Computed values

[MS2] NaGeH (P2_1/m): theoretical lowest direct band-gap energy E_dir = 0.408 eV
[r2SCAN] CoAlLi2O4 (P2/m): average electron effective mass = 1.55 m₀
[r2SCAN] WVGe2Si2 (Cm): formation energy from the elements = -0.16 eV atom⁻¹
[r2SCAN+D3(BJ)] WTaSe3S (Pm), (001) in-plane biaxial strain of -0.75%: lattice parameter a = 5.760 Å, lattice parameter b = 3.323 Å, cell length c = 6.617 Å, crystallographic density D_x = 8.669 g/cm^3, average nearest-neighbor distance = 2.484 Å, shortest Ta nearest-neighbour distance = 2.429 Å
[r2SCAN] ZnCdMgSe3 (Imm2): theoretical lowest direct band-gap energy E_dir = 1.853 eV
[r2SCAN+SOC] RhAgW2 (Pmm2): mean atomic volume = 15.3 A^3/atom
[r2SCAN] L12 FeNi3: mean atomic volume = 10.8 A^3/atom [measured: volume = 11.14 Å³/atom (diffraction)]
[optPBE-vdW] W2MoZrN2 (Amm2): formation energy from the elements = -0.44 eV atom⁻¹